DFT results

When TaMoN (P4/nmm, tetragonal) is calculated with r²SCAN, the ρ is 13.06 g cm⁻³, the E$_{hull}$ (compound itself excluded from the hull) is 19 meV/atom, the cohesion energy is 7.01 eV atom⁻¹ and the total density of states (TDOS) at E$_F$ is 0.23 per eV per atom.
When terbium indium fluoride (TbIn3F6) (R3) is calculated with r²SCAN, the V/N is 20.4 Å³/atom.
Experiment gives GeF4 (I-43m) a volume of 16.50 Å³/atom (diffraction). We ran optB86b-vdW on GeF$_4$ (Cmce, orthorhombic) and found that its V/N is 12.2 Å³/atom.
When the (10-13) surface of InNb3Te2I6 (P3m1) is calculated with r2SCAN+rVV10, the γ$_{surf}$ is 0.19 J m⁻².